Simulation summary

At the LDA+U level, Mg<sub>5</sub>S<sub>2</sub>SeTe<sub>2</sub> (space group Cm, #8) shows a computed E<sub>g</sub> of 1.77 eV.
At the PBEsol level, In<sub>2</sub>AlGaTe<sub>4</sub> (space group I-42m, #121) (remark: without LO-TO splitting) shows a highest-frequency Γ mode without LO–TO splitting of 303 1/cm.
At the r2SCAN level, MgCd<sub>3</sub>SeTe<sub>3</sub> (space group P3m1, #156) (uniaxial strain ε = +1.5% along [11-20]) shows a strain energy of 0.884 meV atom⁻¹ and a σ (uniaxial, tension positive) of 0.564 GPa.
At the r²SCAN-L level, D022 TaAl3 (space group I4/mmm) shows a volume of 15.6 Å^3/atom. In experiments on TaAl3 (I4/mmm), the volume is 15.75 Å³/atom (293 K, diffraction).
At the HSE06 level, CuScS<sub>2</sub> (space group I-42d, #122) shows a computed E<sub>g</sub> of 2.25 eV. When CuScS2 (P3m1) is measured, the band gap is 2.05 eV (powder, diffuse reflection spectroscopy).
According to r2SCAN, TaNbCuAl<sub>3</sub> (space group R3m, #160) (uniaxial strain ε = +2% along [1-100]) (remark: without LO-TO splitting) has a highest-frequency Γ mode without LO–TO splitting of 533 1/cm.
At the LDA level, Sr2N2H (space group C2/c) (remark: doubtful: it includes the strain energy of another functional's geometry) shows an E<sub>form</sub> of -0.84 eV atom⁻¹.
According to PBEsol, SrCuTeF (space group P4/nmm) (+2.4% uniaxial strain along [100]) has a volume of 20.1 Å^3/atom.
At the AM05+SOC level, In<sub>4</sub>SbAs<sub>3</sub> (space group Pm-3m, #221) shows a near-Fermi-level density of states (DOS, window half-width ≈ 0.2 eV) of 0.589 states/eV per atom.
According to LDA, MgPd2As (space group Fm-3m) has an incompressibility of 140 GPa.
According to PBEsol, SnSi<sub>9</sub> (space group Imm2, #44) has a volume of 21.2 Å^3/atom.
At the evGW0@r²SCAN level, Sn<sub>2</sub>GeSi (space group R3m, #160) shows a computed E<sub>g</sub> of 0.63 eV.
According to r2SCAN, B<sub>2</sub>Ga<sub>2</sub>Al<sub>3</sub>As<sub>7</sub> (space group R3m, #160) has a hole conductivity effective mass (directional harmonic mean) of 0.174 mₑ.
According to r²SCAN0+SOC, Ba<sub>4</sub>SeS<sub>2</sub>Te (space group Pmmm, #47) (uniaxial strain ε = +1.5% along [001]) has a computed E<sub>g</sub> of 3.33 eV.
According to rMS-RPBEl, Ti6Ga2C (space group P4/mmm) (+1% uniaxial strain along [001]) has a computed E<sub>g</sub> of 0.00 eV.
At the HSE06 level, Rb<sub>2</sub>YGaBr<sub>6</sub> (space group R-3, #148) (remark: without LO-TO splitting) shows a highest-frequency Γ mode without LO–TO splitting of 179 1/cm.
According to optB88-vdW, Ni<sub>2</sub>Bi (space group Fd-3m, #227) has a volume of 16.0 Å^3/atom.
According to AM05+SOC, BaRuPb<sub>2</sub>O<sub>6</sub> (space group R-3, #148) (using the CaRuPb<sub>2</sub>O<sub>6</sub> cell parameters) has a total magnetic moment per atom of 0.10 μB/atom.
At the HSE06 level, SrYAl<sub>4</sub> (space group F-43m, #216) ((110) biaxial strain, ε = -0.5%) shows a volume of 21.6 Å^3/atom.
At the PBEsol level, Ta<sub>5</sub>Re (space group P4/mmm, #123) shows a lowest optical phonon frequency at Γ (imaginary shown as negative) of 77.40 1/cm.
According to r2SCAN, SrZn2 (space group P6/mmm) has a basal-plane resistivity scaling figure of merit (ρ<sub>0λ</sub>) of 9.815 10⁻¹⁶ Ω m² and an out-of-plane (c-axis) ρλ product of 11.85 10⁻¹⁶ Ω m².
According to r²SCAN+D3(BJ), KS (space group P6<sub>3</sub>/mmc, #194) has a volume of 29.0 Å^3/atom.
At the LDA level, Rb<sub>2</sub>BaSrSb<sub>2</sub> (space group P-4m2, #115) shows a volume of 43.9 Å^3/atom.
At the PBEsol level, Ag2ZnSiO4 (space group I-42m) shows a volume of 12.6 Å^3/atom. Experimentally, Ag2ZnSiO4 (Pc) has a volume of 12.98 Å³/atom (diffraction).